DFT results

Calculations on CaMoSbO6 in C2/c, #15 with r²SCAN+U yield a root-mean-square displacement of calcium atoms along a at 298 K of 0.098 angstrom, a b-axis RMS displacement of Ca at 298 K of 0.102 angstrom, an rms thermal displacement of Ca atoms parallel to c at 298 K of 0.082 angstrom, a root-mean-square displacement of molybdenum atoms along a at 298 K of 0.067 angstrom, a b-axis RMS displacement of Mo at 298 K of 0.075 angstrom and an rms thermal displacement of Mo atoms parallel to c at 298 K of 0.098 angstrom.
With r²SCAN+rVV10, we obtain for In5As3S3 in Pmm2, #25 (at 300 K) a 100 × F_cubic/F_harmonic at classical thermal displacements of 19, a percentage share of four-phonon interactions in the scattering of heat-conducting phonons of 31 and a coherences' conductivity κC as a percentage of total lattice thermal conductivity of 2.
With HSE06 + spin-orbit coupling, we obtain for mobile holes (h⁺) in Cd2TeS in P-4m2, #115 a peak τ-scaled power factor σS²/τ at 300 K of 10 ×10¹⁰ W/(m K² s), a peak τ-scaled power factor σS²/τ at 600 K of 38 ×10¹⁰ W/(m K² s) and a peak τ-scaled power factor σS²/τ at 900 K of 65 ×10¹⁰ W/(m K² s).
In the lab, Tl2AlF5 (Cmcm) shows a volume of 19.32 Å³/atom (diffraction). Calculations on Tl2AlF5 in Cmcm, #63 with r²SCAN yield a volume of 18 Å³ per atom.
With r²SCAN, we obtain for Sn3GeO5 in P21, #4 a C44 of 25.8 GPa, a C55 of 22.1 GPa, a C66 of 35.7 GPa, a C15 of 1.1 GPa, a C25 of -2.3 GPa and a C35 of -4.4 GPa.
Calculations on electrons as charge carriers in TlH5P2O8 in C2/c, #15 with r²SCAN + spin-orbit coupling yield a thermoelectric power at 300 K and a carrier density of 1e+18 cm⁻³ of -628 uV/K, a thermoelectric power at 300 K and a carrier density of 1e+19 cm⁻³ of -431 uV/K, a thermoelectric power at 300 K and a carrier density of 1e+20 cm⁻³ of -245 uV/K and a thermoelectric power at 300 K and a carrier density of 1e+21 cm⁻³ of -94 uV/K.
Calculations on NiCo3O8 in R-3m, #166 with r²SCAN+U+rVV10 yield a vibrational free energy F_vib at T = 50 K of 86 meV/atom, a vibrational free energy F_vib at T = 100 K of 85 meV/atom, a vibrational free energy F_vib at T = 200 K of 80 meV/atom, a vibrational free energy F_vib at T = 298 K of 70 meV/atom, a vibrational free energy F_vib at T = 600 K of 8 meV/atom and a vibrational free energy F_vib at T = 1000 K of -129 meV/atom.
With r²SCAN, we obtain for CaGa2As2 in R-3m, #166 (remark: may be too low, without LO-TO splitting) a maximum phonon wavenumber of 282 cm⁻¹.